DFT results

Experiment gives C13SbN2H11Br2 (Cm) a volume of 12.23 Å³/atom (120 K, diffraction). With r2SCAN+rVV10, we obtain for C₁₃SbN₂H₁₁Br₂ in Cm an atomic volume of 12.0 Å3/atom.
With r2SCAN, we obtain for Na₇O₂At₃ in I4/mmm a mean Na Bader volume of 9.7 Å³, a mean O Bader volume of 23.1 Å³ and a mean At Bader volume of 58.1 Å³.